orthorhombic AlAgMg2S4 in Ama2 was studied in r2SCAN, where its hole mass (harmonic mean over directions) equals 0.821 m_e and its energy relative to the I-42m order equals 38.07 meV/atom.

trigonal CaCsSbCl6 in P312 (+1% biaxial strain in the (0001) plane) was studied in HSE06+BSE, where its binding energy of the lowest direct exciton equals 1.216 eV, its energy of the lowest bright exciton equals 3.239 eV, its onset of strong absorption (10 per μm) equals 3.094 eV, its reflectance at 589 nm equals 10.74 % and its refractive index at 589 nm equals 1.975.

tetragonal NiCo5NbTa in P4/mmm was studied in HSE12s, where its calculated band gap equals 0.00 eV.

tetragonal Mg2Ir3Ta in P4/mmm (at 5 GPa) was studied in PBEsol, where its volume equals 14.8 Å³/atom.

rhombohedral In4Au2Pd in R-3m was studied in r2SCAN, where its calculated band gap equals 0.00 eV.

Within r2SCAN, rhombohedral Zn2Cd2STe3 in R3m is found to have a density of 5.432 g/cm³, a mean distance to the nearest neighbour of 2.619 Å, a lattice constant a of 4.347 Å, a lattice constant c of 43.17 Å and a mean distance from the Cd site to its 4 nearest neighbours of 2.746 Å.

tetragonal SnC2Si13 in P-42m was studied in r2SCAN, where its calculated band gap equals 0.00 eV.

Within r2SCAN+D3(BJ), orthorhombic C16H8O3 in P212121 is found to have a mean electron mass of 2.30 m_e.

trigonal ZrZnF6 in P-31c was studied in r2SCAN, where its calculated smallest direct gap equals 6.493 eV.

Within r2SCAN+D3(BJ), rhombohedral Sb8Se9 in R-3m (-1% biaxial strain in the (0001) plane) is found to have a volume of 27.4 Å³/atom.

tetragonal SnMgKRbTe4 in P422 was studied in MACE-MPA-0 (machine-learned potential), where its energy of formation equals -0.76 eV/atom.

ZrO2 in Pca21 (+3% biaxial strain in the (010) plane) was studied in rigid-ion Morse (force field), where its volume equals 11.9 Å³/atom. Experimentally, unstrained ZrO2 (Pca21) has a volume of 11.28 Å³/atom (diffraction).

hexagonal Cu6TaTi2 in P6/mmm (at 3 GPa) was studied in PET-OMAD-S (machine-learned potential), where its volume equals 12.7 Å³/atom.

orthorhombic ZnCu2SiSe4 in Pmn21 (at 1 GPa) was studied in HSE06, where its calculated band gap equals 1.77 eV. Measurements on ZnCu2SiSe4 (wurtz-stannite, Pmn21) at ambient pressure find a band gap of 2.15 eV (indirect, E perpendicular to c, extrapolated to 0 K).

orthorhombic CrVCaB6 in Imm2 (+1.6% biaxial strain in the (001) plane) was studied in vdW-DF3-opt1, where its density of states within about 0.2 eV of the Fermi level equals 0.414 states/eV per atom.

Within r2SCAN-L, rhombohedral ZrTi5WN7 in R3m is found to have a density of states within about 0.4 eV of the Fermi level of 0.436 states/eV per atom.

trigonal Ti6O in P-31c (+2% biaxial strain in the (0001) plane) was studied in GFN1-xTB (tight binding), where its energy relative to the unstrained cell equals 11.09 meV/atom and its mean in-plane stress, positive in tension equals 4.733 GPa.

Sn3HgS4 in P-43m was studied in PET-OMAD-S (machine-learned potential), where its energy of formation equals -0.13 eV/atom.

Within PBEsol, orthorhombic Ga2In3P2As3 in Imm2 (-1.2% biaxial strain in the (010) plane) is found to have a volume of 24.4 Å³/atom.

tetragonal NiMn2Si in I4/mmm was studied in PBEsol, where its volume equals 10.9 Å³/atom.

SnPd2SbBi2 in Cm was studied in PBEsol, where its volume equals 24.2 Å³/atom.

Bi5SnS5 in C2/m was studied in LDA, where its volume equals 26.8 Å³/atom.

orthorhombic NbAg3SeTe3 in Ima2 (Cm order with 42% unlike pairs) was studied in MACE-MPA-0 (machine-learned potential), where its bulk modulus equals 20 GPa.

orthorhombic Hg2KF5 in Immm was studied in PBEsol, where its energy of formation equals -1.74 eV/atom.